Computed values

Compound, Space group, Case, Theory, Remark, Result, experiment
ordered W₀.₅Mo₀.₅, R3̄m, -, EAM (force field), -, average volume per atom 15.9 Å^3/atom, -
Nb-Sn compound Nb₃Sn, Pm3̄m, -1.5% (111) biaxial strain, r²SCAN, -, average volume per atom 18.4 Å^3/atom, unstrained Nb3Sn (Pm-3n): volume 18.64 Å³/atom (diffraction)
Ni₃Sn₂Sb₂ (nickel tin antimonide), C2/m, +0.5% [001] uniaxial strain, GGA-PBE, -, lattice parameter a 12.32 angstrom; b-axis lattice constant 4.086 angstrom; c-axis lattice parameter 5.331 angstrom; density 8.336 g cm⁻³; average distance from each atom to its closest neighbor 2.595 angstrom; d_min(Sb–first shell) 2.541 angstrom, -
ordered Ba₀.₅Sr₀.₅F₂, Imma, -, GGA-PBE, -, density 4.470 g cm⁻³; average distance from each atom to its closest neighbor 2.576 angstrom; lattice parameter a 8.594 angstrom; b-axis lattice constant 12.12 angstrom; c-axis lattice parameter 8.587 angstrom, -
GeSSe, P3m1, -, r2SCAN+D3(BJ), without LO-TO splitting, top zone-centre optical mode 369 cm⁻¹, -
PbMnCl₆ (lead manganese chloride), Pmma, -, DFT-LDA, doubtful: it includes the strain energy of another functional's geometry, heat of formation -0.85 eV per atom, -
CdSnN₂ (cadmium tin nitride), R3m, -, GGA-PBE, -, average DOS within approximately ±0.2 eV of the Fermi level 0.152 states/eV per atom; mean carrier speed at the Fermi energy 1.920 10⁵ m/s, -
CdHgZnTe₃ (cadmium mercury zinc telluride), Imm2, -, PW91, doubtful: it includes the strain energy of another functional's geometry, heat of formation -0.34 eV per atom, -
PbCdSe₂ (lead cadmium selenide), R3m, -, GLLB-SC, -, hole eff. mass (directional harmonic avg.) 0.869 m_0, -
o-HfO₂, Pca2₁, -, PET-OMat-S+D3(BJ) (machine-learned potential), -, ΔE (vs. P21/c phase) 19.95 meV atom⁻¹, -
Y2C2N4O, C2/c, +0.5% biaxial strain in the (001) plane, GGA-PBE, -, strain energy per atom 0.306 meV atom⁻¹; average of the two in-plane principal stresses (tension taken as positive) 0.994 GPa, -
IrSe₂ (iridium selenide), P3̄m1, -, PBE+D3(BJ), -, density 9.976 g cm⁻³; average distance from each atom to its closest neighbor 2.491 angstrom; lattice parameter a 3.676 angstrom; c-axis lattice parameter 4.980 angstrom; avg. NN distance at the Se site (3 neighbors) 2.491 angstrom, -
Hg₄As (mercury arsenide), R3̄m, -, PET-OMat-S (machine-learned potential), doubtful: it relaxed to a cell whose proportions differ from the given one's by over 8%, minimum optical phonon frequency ω_min at the Γ point (imaginary modes negative) -37.33 cm⁻¹, -
K2TeI6, Fm-3m, -, MS2, -, calculated band gap 1.39 eV, K2TeI6 (P21/c): optical gap 1.38 eV (optical)
ordered Ta₀.₅Nb₀.₅Al₃, C2/m, -, DFT-LDA, -, heat of formation -0.38 eV per atom, -
Ga₂O₃ (gallium oxide), P3̄m1, -, CHGNet 0.3.0 (machine-learned potential), doubtful: it relaxed to a cell whose proportions differ from the given one's by over 8%, elastic constant C44 2.42 GPa; Poisson's ratio from the Hill-averaged bulk and shear moduli 0.378; polycrystalline longitudinal sound velocity 3.506 km s⁻¹; transverse acoustic velocity vT in polycrystalline form 1.551 km s⁻¹; Debye temperature from elastic constants 223.0 K, "Ga2O3 (C2/m): Debye temperature 738 K; Ga2O3 (β, C2/m): Poisson's ratio 0.295 (single crystal)"